DFT results

Ni4FeNd in P-6m2, -3.6% uniaxial strain along [0001], other dimensions held by PBEsol → mean nearest-neighbour distance 2.427 Å, minimum first-shell distance around Fe 2.348 Å, d_max from Fe to its first coordination shell 2.348 Å
AlGa2AsSb2 in P3m1 by r2SCAN → CBM effective mass 0.09 m₀
Ga3AlSb4 in P3m1, at 6 GPa by r²SCAN0 → calculated minimum direct band gap 1.918 eV
TaAs (tantalum monoarsenide) in I41md, +1% biaxial strain in the (001) plane by PBE → total energy per atom referenced to zero strain 3.145 meV/atom, avg. in-plane stress (+ = tension) 2.980 GPa
WPBr in P-6m2 by rev-vdW-DF2 → DOS within ~0.2 eV of E_F 0.822 states/eV per atom
Zr4C3N in Pm-3m, on the lattice of Ti4C3N by LDA (remark: doubtful) → DOS within ~0.2 eV of E_F 0.163 states/eV per atom
YBe2N2Cl in P-6m2, +1.6% biaxial strain in the (0001) plane, other dimensions held by LDA → CBM effective mass 1.08 m₀
AsVTe4 in Cmmm, at 0.5 GPa by PBEsol → DOS within ~0.2 eV of E_F 0.866 states/eV per atom, spin polarisation near the Fermi level 37.08 %, maximum local spin moment 1.276 μB
PbSi3CGe3 in Pmm2, +1% biaxial strain in the (100) plane by PET-OMAD-S (machine-learned potential) → total energy per atom referenced to zero strain 1.303 meV/atom, avg. in-plane stress (+ = tension) 1.051 GPa
ScLuY2O6 in R3, R3 order with 100% unlike pairs by HSEsol → calculated bandgap 6.13 eV
HfSSe in R3m by PBE+D3(BJ) → theoretical density 7.050 g/cm³, mean nearest-neighbour distance 2.600 Å, a 3.568 Å, length of lattice vector c 18.55 Å, average of the 6 shortest interatomic distances from the Hf site 2.624 Å
Y4S5O in Cm by PBE → CBM effective mass 0.58 m₀
AlTaO4 (aluminum orthotantalate) in P-1, P-1 order with 71% unlike pairs by PBE → mean atomic volume 12.0 Å^3/atom; vs measured: AlTaO4 (C2/m): volume = 11.73 Å³/atom (diffraction)
IrMgBa2O6 in Fm-3m, at 20 GPa by PBE (remark: not the ground state) → net magnetic moment μ 0.22 μB per atom
Ti2ZrBa3O9 in Cmm2 by rigid-ion Morse (force field) (remark: doubtful) → mean atomic volume 13.5 Å^3/atom
GaInCu2O4 in P-3m1 by MACE-MPA-0 (machine-learned potential) → elastic tensor component C44 27.30 GPa, Poisson's ratio (Hill) 0.347, longitudinal wave speed c_L in a polycrystal 5.579 km/s, polycrystalline shear wave velocity 2.697 km/s, Debye temperature from elastic wave velocities 384.4 K